With r2SCAN+SOC, we obtain for Mo7Ge [No. 200] an atomic volume of 15.5 Å³/atom. Calculations on NbHfTi2C4 [No. 99] with LDA yield an atomic volume of 10.6 Å³/atom. Calculations on Rh2CaGeP [No. 107] with HSE06 yield an atomic volume of 16.6 Å³/atom. With PET-MAD-S 1.6 (machine-learned potential), we obtain for Al2In5As5P2 [No. 160] an atomic volume of 26.0 Å³/atom. Calculations on AlAgAu2 [No. 123] with r2SCAN+D3(BJ) yield an atomic volume of 16.4 Å³/atom. Calculations on SnPbSSe [No. 166] with PET-MAD-S 1.6 (machine-learned potential) yield an atomic volume of 27.1 Å³/atom. Calculations on Co4W2NbZrTa4 [No. 38] (+0.75% biaxial strain in the (001) plane) with r²SCAN yield an atomic volume of 15.3 Å³/atom. Calculations on Al6InSb3As4 [No. 12] (at 2 GPa) with HSEsol yield an atomic volume of 20.0 Å³/atom. Calculations on ZnSr2O2Br2 [No. 12] with r2SCAN+D3(BJ)-ATM yield an atomic volume of 21.6 Å³/atom. With PET-MAD-S 1.6 (machine-learned potential), we obtain for Al2InN3 [No. 164] (at 12 GPa) an atomic volume of 9.2 Å³/atom. Calculations on CdMgTe2 [No. 123] with rSCAN yield an atomic volume of 27.4 Å³/atom. With PBEsol, we obtain for FeKO6Cl [No. 149] an atomic volume of 12.7 Å³/atom. Calculations on V2Os [P-3m1] with LDA yield an atomic volume of 12.9 Å³/atom. In experiments on unstrained TaCo3 (Pm-3m), the volume is 12.36 Å³/atom (diffraction). Calculations on L12 TaCo3 [Pm-3m] (-0.75% biaxial strain in the (001) plane) with EAM (force field) yield an atomic volume of 12.3 Å³/atom. With HSE06, we obtain for Ga3In2BAs6 [No. 25] an atomic volume of 22.9 Å³/atom. Calculations on CdCa3O4 [No. 221] with r²SCAN yield an atomic volume of 13.6 Å³/atom. Calculations on TlCaN [No. 129] with r²SCAN yield an atomic volume of 19.3 Å³/atom. With CHGNet 0.3.0 (machine-learned potential), we obtain for Hf3CO2 [No. 71] (-1% biaxial strain in the (001) plane) an atomic volume of 12.4 Å³/atom. With r2SCAN+SOC, we obtain for V2WTaC4 [No. 156] an atomic volume of 10.1 Å³/atom. With r²SCAN, we obtain for SnCa8GeP2 [No. 139] (at 1 GPa) an atomic volume of 29.0 Å³/atom. Calculations on CaSe2 [No. 15] with r²SCAN yield an atomic volume of 25.9 Å³/atom. With PET-MAD-S 1.6+D3(BJ) (machine-learned potential), we obtain for AgCsSeF6 [No. 149] an atomic volume of 21.1 Å³/atom. With LDA, we obtain for LaNaS2 [No. 166] an atomic volume of 23.9 Å³/atom. Calculations on GeSe2 [No. 140] with PBEsol yield an atomic volume of 21.5 Å³/atom.